{"compound": "ZnPdCe₂O₆", "space_group": "R-3", "method": "r2SCAN", "maximum spin magnetic moment on a single atom [μB]": 1.044}
{"compound": "monoclinic double perovskite CrSr₂SbO₆", "space_group": "C2/m", "method": "HSE06", "maximum spin magnetic moment on a single atom [μB]": 2.592, "experiment": "CrSr2SbO6 (P-1): ordered moment 2.368 μB (for Cr, 2 K, neutron powder diffraction)"}
{"compound": "MgVO3", "space_group": "Cmcm", "system": "+1.6% biaxial strain in the (100) plane", "method": "PBEsol+U", "maximum spin magnetic moment on a single atom [μB]": 1.044}
{"compound": "WVO₅", "space_group": "P4/n", "method": "r2SCAN+D3(BJ)-ATM", "maximum spin magnetic moment on a single atom [μB]": 0.746}
{"compound": "ErAgS₂", "space_group": "R-3m", "method": "optB86b-vdW+U", "maximum spin magnetic moment on a single atom [μB]": 2.897}
{"compound": "ilmenite-type NiMnO₃", "system": "-3% biaxial strain in the (0001) plane, other dimensions held", "method": "vdW-DF-cx", "maximum spin magnetic moment on a single atom [μB]": 2.287, "experiment": "unstrained NiMnO3 (R-3): ordered moment 2.2 μB (for Mn, neutron diffraction)"}
{"compound": "Pb2MnTeO6", "space_group": "Fm-3m", "method": "PBEsol+U", "remark": "not the ground state", "maximum spin magnetic moment on a single atom [μB]": 4.579}
{"compound": "AgCuF6", "space_group": "R-3", "method": "rVV10", "remark": "doubtful: the run may have ended in a false, metastable or unconverged electronic or spin state", "maximum spin magnetic moment on a single atom [μB]": 0.000}